DFT results

Within PBE+D3(BJ), a 2D sheet of MoReS₃Se [Pmn2₁] (1-layer) is found to have a formation energy of -0.5 eV/atom.

Hf4ZrSe10 [C2/m] was studied in PET-OMAD-S+D3(BJ) (machine-learned potential), where its formation energy equals -1.3 eV/atom.

AlGa₂N₃ [P3̄m1] was studied in r²SCAN (remark: doubtful: it includes the strain energy of another functional's geometry), where its formation energy equals -0.6 eV/atom.

Within r²SCAN+SOC, Ta₃Nb₄VC₆N₂ [Cm] (remark: doubtful: it includes the strain energy of another functional's geometry) is found to have a formation energy of -0.5 eV/atom.

Within DFT-LDA, Ba₂SrHfTi₂O₉ [Cmmm] (remark: doubtful: it includes the strain energy of another functional's geometry) is found to have a formation energy of -3.5 eV/atom.

ZrMoN₂ [P6̄m2] was studied in GGA-PBE (remark: doubtful: it includes the strain energy of another functional's geometry), where its formation energy equals -0.9 eV/atom.

Within DFT-LDA, HfZrN2 [I41/amd] (remark: doubtful: it includes the strain energy of another functional's geometry) is found to have a formation energy of -2.2 eV/atom.

Within DFT-LDA, PbSiGe2 [Cm] (remark: doubtful: it includes the strain energy of another functional's geometry) is found to have a formation energy of 0.2 eV/atom.

Within PET-OMat-S (machine-learned potential), LiAgNb₂Te₆ [C2/m] is found to have a formation energy of -0.4 eV/atom.

Within DFT-LDA, HfTiN₂Cl₂ [Pmm2] (remark: doubtful: it includes the strain energy of another functional's geometry) is found to have a formation energy of -2.0 eV/atom.

Within PBE+D3(BJ), La₂OS₂ [P2₁/c] (remark: doubtful: it includes the strain energy of another functional's geometry) is found to have a formation energy of -2.9 eV/atom.

Within WC, CsRbPdBr₃Cl₃ [C2] (remark: doubtful: it includes the strain energy of another functional's geometry) is found to have a formation energy of -1.2 eV/atom.

alpha-cristobalite silicon dioxide [P4₁2₁2] was studied in GGA-PBEsol, where its formation energy equals -2.9 eV/atom. Measurements on it find a formation enthalpy of -909.5 kJ/mol (α-cristobalite, 298 K).

Within GGA-PBE, In2Ga4As5N [Cm] is found to have a formation energy of -0.2 eV/atom.

Within PBE+D3(BJ), In₄As₃Sb [I4̄2m] is found to have a formation energy of -0.1 eV/atom.

In₂SeS [Pmn2₁] was studied in PET-OMat-S (machine-learned potential), where its formation energy equals -0.5 eV/atom.

ScBiGa₂O₆ [R3] was studied in GGA-PBEsol, where its formation energy equals -2.2 eV/atom.

A 2D sheet of GeSb₂SeTe₃ [R3m] (1-layer) was studied in GGA-PBE (remark: doubtful: it includes the strain energy of another functional's geometry), where its formation energy equals -0.1 eV/atom.

Mg₂GeSiN₄ [Pc] was studied in DFT-LDA, where its formation energy equals -1.3 eV/atom.

Within rev-vdW-DF2, TiNbGa2 [Pmmm] is found to have a formation energy of -0.4 eV/atom.

TaPbS₂ [P6₃/mmc] was studied in GGA-PBEsol (remark: doubtful: it includes the strain energy of another functional's geometry), where its formation energy equals -1.0 eV/atom.

Within revTPSS, thortveitite-type scandium pyrosilicate (remark: doubtful: it includes the strain energy of another functional's geometry) is found to have a formation energy of -3.2 eV/atom.

SnGeSi8C10 [P1] was studied in WC (remark: doubtful: it includes the strain energy of another functional's geometry), where its formation energy equals -0.1 eV/atom.

Within PET-OMAD-S (machine-learned potential), a 2D sheet of AlIn₂Se₂S is found to have a formation energy of -0.6 eV/atom.

Within SevenNet-0 (machine-learned potential), Ca₃MgSe₄ [Pm3̄m] is found to have a formation energy of -1.8 eV/atom.

Within PBE+D3(BJ), Hf₂S₂TeSe [P1̄] (remark: doubtful: it relaxed to a cell whose proportions differ from the given one's by over 8%) is found to have a formation energy of -1.4 eV/atom.

Within GGA-PBEsol, Cd₄HgTe₂Se₃ [Cm] is found to have a formation energy of -0.4 eV/atom.

Sr₄Al₃GaGe₄ [P6̄m2] was studied in SevenNet-l3i5 (machine-learned potential), where its formation energy equals -0.5 eV/atom.

ZrTi₂V₂N₅ [Immm] was studied in SCAN (remark: doubtful: it includes the strain energy of another functional's geometry), where its formation energy equals -1.6 eV/atom.

Within GGA-PBE, α-NaHg is found to have a formation energy of -0.3 eV/atom. In the lab, it shows a formation enthalpy of -47.3 kJ/mol (powder, 291 K, calorimetry).

A 2D sheet of HfZrS₂Te₂ [Pm] (1-layer) was studied in r²SCAN (remark: doubtful: it includes the strain energy of another functional's geometry), where its formation energy equals -1.4 eV/atom.

Ge₂STe [Cm] was studied in DFT-LDA (remark: doubtful: it includes the strain energy of another functional's geometry), where its formation energy equals -0.2 eV/atom.